When AgScSe$_2$ (P3m1) (same cell size and shape as ScAgS$_2$) is calculated with HLE17, the calculated E$_{gap}$ is 1.30 eV.
We ran HSE06 on NbO$_8$Zr$_3$ (P$\bar{4}$3m) and found that its calculated E$_{gap}$ is 0.00 eV.
We ran HSE06 on Sr2GeSe3 (P-3m1) (on the lattice of Sr2SnSe3) and found that its calculated E$_{gap}$ is 2.14 eV.
We ran rVV10 on wolframite-type MgO$_4$W (P2/c) (-2% (001) biaxial strain) and found that its calculated E$_{gap}$ is 3.43 eV. In experiments on unstrained MgO4W (P2/c), the band gap is 4.95 eV (77 K, excitation threshold of thermally stimulated luminescence).